Simulation summary

Sn2LiSe3 (space group C2/c) was studied in r²SCAN+rVV10, where its enthalpy of formation equals -0.69 eV atom⁻¹.
Al5IrMg3 (space group P-62m) was studied in r2SCAN meta-GGA, where its mass density equals 4.28 g/cm3, its cohesive energy of the solid equals 3.61 eV atom⁻¹ and its total density of states (TDOS) at EF equals 0.389 per eV per atom.
Within r²SCAN+rVV10, TlICl (space group C2/c) is found to have a mean atomic volume of 36.7 A^3/atom.
Within r2SCAN meta-GGA, CaB6 (space group Pm-3m) is found to have a mean atomic volume of 10.1 A^3/atom. Experimentally, it has a volume of 10.17 Å³/atom (diffraction).
Within r2SCAN meta-GGA, InZnLi (space group P63/mmc) is found to have a magnetic moment of 0.00 μB/atom.
V3K5F20 (space group P-1) was studied in r²SCAN+rVV10, where its mean atomic volume equals 13.8 A^3/atom.
Within r²SCAN+rVV10, RbGeBr3 (space group P21) is found to have a magnetic moment of 0.00 μB/atom.
Within HSE06 hybrid DFT, Cd2SeCl2 (space group P-3m1) is found to have a calculated lowest direct bandgap of 2.26 eV.
Within r2SCAN meta-GGA, Ca2Pb5Sb (space group P4/mmm) is found to have a mass density of 8.72 g/cm3, a signed distance to the hull of all other phases (positive above) of 74 meV/atom, a cohesive energy of the solid of 3.01 eV atom⁻¹ and a total density of states (TDOS) at EF of 0.41 per eV per atom.
NaPt2H6 (space group P4/mmm) was studied in r2SCAN meta-GGA, where its mass density equals 8.17 g/cm3, its signed distance to the hull of all other phases (positive above) equals 21 meV/atom, its cohesive energy of the solid equals 3.14 eV atom⁻¹ and its total density of states (TDOS) at EF equals 0.12 per eV per atom.
NiSm2BaO5 (space group Immm) was studied in r2SCAN meta-GGA, where its mass density equals 7.42 g/cm3 and its signed distance to the hull of all other phases (positive above) equals -7 meV/atom.
Within an independent-particle absorption spectrum (r²SCAN+rVV10, shifted to HSE06's gap), GeS2 (space group P42/nmc) is found to have a birefringence value (Δn) at λ = 589 nm of 0.014, an optical constant n at 589 nm of 2.54 and a calculated offset of the absorption edge above Eg of 0.33 eV. Experimentally, GeS2 (amorphous) has a refractive index of 2.2 (at 589 nm).
Within r2SCAN meta-GGA, Ni2BaGe2 (space group I4/mmm) is found to have a fraction of incident solar radiation absorbed by a flat surface of 46 %, a −ε1/ε2 at 532 nm of 0.04, a R at 532 nm of 39 %, a visible light transmission (VLT) at 10 nm film thickness of 47 % and a polarised reflectance contrast ΔR at 532 nm of 18 points.
Within r2SCAN meta-GGA, NbTcSb (space group I4/mmm) is found to have a mass density of 9.10 g/cm3, a cohesive energy of the solid of 5.17 eV atom⁻¹ and a total density of states (TDOS) at EF of 0.712 per eV per atom.
ScOAt (space group Pmmn) was studied in r²SCAN+D4, where its wavenumber of the lowest optical phonon at the Γ point equals 26 1/cm and its ω_max(Γ) with LO–TO splitting equals 549 1/cm.
Nb2Ti (space group P-3m1) was studied in linear response in r²SCAN, where its electron-phonon coupling constant λ equals 1.45.
Within r2SCAN meta-GGA, ThPtGe (space group P63/mmc) is found to have an enthalpy of formation of -1.19 eV atom⁻¹.
Within r2SCAN meta-GGA, BeCsI3 (space group R3m) is found to have a mass density of 3.87 g/cm3, a signed distance to the hull of all other phases (positive above) of 30 meV/atom and a cohesive energy of the solid of 2.77 eV atom⁻¹.
Within r²SCAN+rVV10, chalcopyrite CdGeAs2 (space group I-42d) is found to have an electron effective mass for density of states calculations of 0.03 m₀, a smallest principal value of the conduction-band effective mass tensor of 0.02 m₀, a largest principal value of the conduction-band effective mass tensor of 0.04 m₀, a vertical energy gap from the conduction band edge to the next band up of 1.26 eV, a hole density-of-states effective mass of 0.24 m₀ and a smallest principal effective mass of holes of 0.09 m₀. Experiment gives it an electron mass of 0.035 m_e (chalcopyrite, 300 K) and a hole mass of 0.3 m_e (chalcopyrite, 300 K).
Within r²SCAN+rVV10, BiTeI (space group F-43m) is found to have a mean atomic volume of 39.9 A^3/atom.
Within r2SCAN meta-GGA, Mo2NaO6 (space group Fm-3m) is found to have a magnetic moment of 0.00 μB/atom.
CrVO4-type AlPO4 was studied in time-dependent r²SCAN, where its main peak position of the TDDFT energy-loss function equals 26.6 eV.
Rh5Ni15Sc3P6 (space group R3m) was studied in DFT (PBEsol), where its enthalpy of formation equals -0.72 eV atom⁻¹.
Within r²SCAN+rVV10, Rb2SnAs2 (space group Ibam) is found to have a calculated Kane energy at the minimum direct band gap of 0.00 eV and a calculated offset of the absorption edge above Eg of 0.37 eV.
wurtzite ZnS (space group P63mc) was studied in r²SCAN+rVV10, where its enthalpy of formation equals -0.97 eV atom⁻¹. Experimentally, ZnS (phase not stated) has a formation enthalpy of -48.5 kcal/mol, or -1.05 eV/atom (298 K).
beta-Cu4BaS3 was studied in r2SCAN meta-GGA, where its calculated band gap equals 0.19 eV.
Within rev-vdW-DF2, NaCaAs (space group P4/nmm) is found to have a mean atomic volume of 24.4 A^3/atom.
AgSb2Se3Cl (space group C2/m) was studied in r²SCAN+rVV10, where its wavenumber of the lowest optical phonon at the Γ point equals 20 1/cm and its ω_max(Γ) with LO–TO splitting equals 239 1/cm.
Cs2NaAlCl6 (space group Fm-3m) was studied in DFT (PBEsol), where its mean atomic volume equals 26.6 A^3/atom.
η-Mn3N2 (space group I4/mmm) was studied in r2SCAN meta-GGA, where its site magnetic moment (max.) equals 3.39 Bohr magnetons, its magnetic polarization J equals 0.00 T, its absolute spin polarisation at the Fermi level equals 0.0 % and its energy gain of the FM state over the most stable alternative spin configuration equals -263 meV per magnetic atom. Experimentally, it has an ordered moment of 3.4 μB (for Mn, 11 K, neutron powder diffraction).
AlCsGeS4 (space group I222) was studied in DFT (PBEsol), where its magnetic moment equals 0.00 μB/atom.
RbMg2InCl6 (space group Fm-3m) was studied in HSE06+D3, where its calculated band gap equals 4.81 eV.